With DFT (r2SCAN), we obtain for Sr2CrTaO6 (I4/m) (remark: not the ground state) a conduction-band effective mass of 0.61 mₑ.

With DFT (PBEsol), we obtain for Ti2InS (R3m, No. 160) an orientationally averaged ρλ figure of merit of 15.82 10⁻¹⁶ Ω m², an in-plane ρλ product of 12.62 10⁻¹⁶ Ω m², a ρλ product along [001] of 32.08 10⁻¹⁶ Ω m², a Poisson's ratio (Hill) of 0.258, a longitudinal sound velocity vl (polycrystalline) of 5.782 km/s and a speed of sound (shear waves, polycrystal) of 3.303 km/s.

With r²SCAN+D3(BJ), we obtain for Ba3Sr3B2P2O6 (P-6m2, No. 187) a volume per atom of 20.5 A^3/atom.

With PET-OMAD-S (machine-learned potential), we obtain for NaCdTeI (R3m, No. 160) a volume per atom of 31.0 A^3/atom.

With r²SCAN+D3(BJ)-ATM, we obtain for NaAgCdGeSe4 (I-4) (remark: doubtful: it includes the strain energy of another functional's geometry) an energy of mixing ΔE_mix (reference states: Na2CdGeSe4 and Ag2CdGeSe4, both in space group I-4) of -7.841 meV atom⁻¹.

With hybrid DFT (HSE06), we obtain for Ba3La4O9 (R3, No. 146) a calculated lowest direct band-gap energy E_dir of 4.376 eV.

With DFT (r2SCAN), we obtain for stishovite (SiO2) an a of 4.185 angstrom, a lattice constant c of 2.669 angstrom, a mass per unit volume of 4.269 g/cm3 and a mean nearest-neighbor separation of 1.760 angstrom. Experiment gives it a = 4.18, c = 2.67 Å (stishovite, 298 K) and a density of 4.28 g/cm³ (stishovite, 298 K, crystallographic).

Calculations on Sr3Lu4O9 (R32, No. 155) with DFT (PBEsol) yield a minimum optical phonon frequency ω_min at the Γ point (imaginary modes negative) of -48.59 cm-1, a relative permittivity εr (electronic contribution, averaged over directions) of 4.113, a n∞ (orientational average) of 2.028 and a birefringence n∥ − n⊥ relative to the optic axis of 0.040.

With WC, we obtain for MoPt2 (Fd-3m, No. 227) a volume per atom of 15.9 A^3/atom. In the lab, MoPt2 (Immm) shows a volume of 14.77 Å³/atom (diffraction).

With r²SCAN+D4, we obtain for Zn2SeTe (P3m1, No. 156) a calculated lowest direct band-gap energy E_dir of 1.012 eV. Experimentally, ZnSe0.5Te0.5 (alloy, F-43m) has a band gap of 2.12 eV.

With PET-MAD-S 1.6 (machine-learned potential), we obtain for Zr4AlAsN2 (P-6m2, No. 187) a formation energy per atom of -1.37 eV/atom.

With DFT (r2SCAN), we obtain for In4GaAsSb4 (Imm2, No. 44) ((001) in-plane biaxial strain of -2.4%) an a of 4.407 angstrom, a lattice parameter b of 4.407 angstrom, a lattice constant c of 32.68 angstrom, a mass per unit volume of 5.707 g/cm3, a mean nearest-neighbor separation of 2.717 angstrom and a d_min(Sb–first shell) of 2.666 angstrom.

Calculations on ZrMo2N3 (P4/mmm) with DFT (PBEsol) yield a minimum optical phonon frequency ω_min at the Γ point (imaginary modes negative) of -350.5 cm-1.

With DFT (PBEsol), we obtain for Zr3Rh2AuAl3 (P-62m, No. 189) (remark: doubtful: the average over energy may be far from the value at the Fermi level itself, and can even change the other way) a mean density of states in a window of roughly ±0.2 eV centred on EF of 0.380 states/eV per atom.

Calculations on CuHg2GaTe2S2 (P1) with DFT (PBEsol) yield a volume per atom of 25.6 A^3/atom.

Calculations on AlGa3P2AsSb (Pmm2) with HISS (remark: doubtful) yield a conduction-band effective mass of 0.24 mₑ.

With DFT (LDA), we obtain for Ta3NbCo4Ge4 (P-43m, No. 215) an incompressibility of 217 GPa.

Calculations on Sc4Ga5Si3 (Cm, No. 8) with r²SCAN+D3(BJ) yield a formation energy per atom of -0.48 eV/atom.

Calculations on LiZrIrPb (F-43m, No. 216) with PET-MAD-S 1.6 (machine-learned potential) yield a G_Hill of 42.19 GPa, an E_VRH of 114.0 GPa, an elastic modulus C11 of 159.5 GPa, an elastic modulus C12 of 111.4 GPa, an elastic modulus C44 of 61.38 GPa and a Poisson's ratio (Hill) of 0.351.

Calculations on Sc3BiSe4Te2 (Cm, No. 8) with DFT (r2SCAN) (remark: doubtful: it includes the strain energy of another functional's geometry) yield a formation energy per atom of -1.42 eV/atom.

Calculations on KIF2 (P6_3/mmc, No. 194) ((10-10) in-plane biaxial strain of +3%) with WC yield a strain-induced change in total energy of 4.694 meV atom⁻¹ and a mean in-plane stress (negative in compression) of 0.908 GPa.

Calculations on NbWS2Te2 (P-6m2, No. 187) with DFT (PBEsol) (remark: doubtful: it includes the strain energy of another functional's geometry) yield a formation energy per atom of -0.63 eV/atom.

With PBEsol+DMFT, we obtain for BaIrRhO6 (P312, No. 149) (uniaxial strain ∥ [0001]: -0.5%) a largest paramagnetic-state d-shell local moment at long times of 0.052 μB, an instantaneous d-shell moment (maximum over sites) of 1.276 μB and a ratio of the quasiparticle effective mass to the band mass of 1.012.

Calculations on Sn2TiS3Se3 (P3m1, No. 156) (at p = 1 GPa) with rVV10 yield a volume per atom of 23.4 A^3/atom.

Calculations on Co4HfTaSi4 (Cmmm) with DFT (PBEsol) yield an incompressibility of 219 GPa.

Calculations on AlPt2Zn2Ga2 (R-3m, No. 166) (lattice fixed to that of MgPt2Zn2Ga2) with DFT (r2SCAN) yield a mean nearest-neighbor separation of 2.569 angstrom and a mean bond length between the Al site and its 14 nearest neighbours of 2.859 angstrom.

With r²SCAN+rVV10, we obtain for MoTe2 (P-6m2) (remark: without LO-TO splitting) a highest-frequency Γ mode without LO–TO splitting of 293 cm-1. Experiment gives MoTe2 (P63/mmc) a highest zone-centre phonon of 290 cm⁻¹ (micro-Raman).

Calculations on K2ZnSe2 (Ibam) (on the lattice of K2ZnTe2) with hybrid DFT (HSE06) yield a calculated lowest direct band-gap energy E_dir of 2.470 eV.

With r²SCAN+rVV10, we obtain for Cd4Zn3S5Te2 (R3m, No. 160) ((0001) in-plane biaxial strain of +1%) a volume per atom of 25.2 A^3/atom.

Calculations on NbIr2 (I4/mmm) with DFT (r2SCAN) yield a mean density of states in a window of roughly ±0.2 eV centred on EF of 1.348 states/eV per atom and an average Fermi velocity of 2.877 10⁵ m/s.

With BEEF-vdW, we obtain for Mg2Pd2Ga (Immm, No. 71) a calculated band gap of 0.00 eV.

With vdW-DF-cx, we obtain for D022 NbNi3 a volume per atom of 11.9 A^3/atom. In experiments on it, the volume is 12.14 Å³/atom (diffraction).